Calculated properties

[r2SCAN+rVV10] Ge2SiO4(BO3) [No. 1]: ΔHf = -2.20 eV per atom
[r2SCAN] Al2O3 [No. 60]: ΔHf = -3.21 eV per atom; vs expt.: Al2O3 (phase not stated): formation enthalpy = -1676 kJ/mol (298.15 K)
[HSE06 with spin-orbit coupling] K2Be2TeS4 [No. 12]: theoretical energy band gap = 2.51 eV
[r2SCAN] Rb2SrGeO4 [No. 7]: net spin moment = 0.00 Bohr magnetons per atom
[at 0 K, r2SCAN] Sr2ScO3F [I4mm]: max. clamped EO coefficient rij = 5.55 pm/V, clamped (n³r)_max = 34.1 pm/V, highest ratio of constant-strain n³r to relative permittivity along the field = 1.57 pm/V
[r2SCAN+rVV10] Sr3Sc2O5Te [P4/mmm]: conduction-band effective mass = 0.51 m0
[isotropic Eliashberg theory in PBEsol] CaYH4 [No. 123]: isotropic Migdal–Eliashberg critical temperature = 0.0 K
[r2SCAN] KPt2S3 [No. 166]: net spin moment = 0.00 Bohr magnetons per atom
[r2SCAN] SrIr2B2 [No. 70]: V/N = 15.3 Å³ per atom; vs expt.: volume = 15.19 Å³/atom (diffraction)
[r2SCAN+rVV10] Li6Mg5In4Cl20 [No. 139]: ΔHf = -1.89 eV per atom
[r2SCAN] NbMoSeS2 [P21/m]: net spin moment = 0.00 Bohr magnetons per atom
[r2SCAN] K2Zn(N3)4 [No. 121]: optical dielectric constant calculated with r2SCAN = 2.42
[r2SCAN] ThTaN3 [No. 161]: theoretical Eg (direct) = 2.38 eV
[r2SCAN+rVV10] Li2HgSBr2 [No. 36]: V/N = 25.1 Å³ per atom
[r2SCAN] RbAu5P2 [No. 139]: density ρ = 7.77 g/cm^3, E_hull (compound itself excluded from the hull) = 38 meV atom⁻¹, cohesion energy = 3.32 eV per atom
[r2SCAN] ordered Mg2.5Hg0.5In1.5Al0.5 [No. 99]: V/N = 21.6 Å³ per atom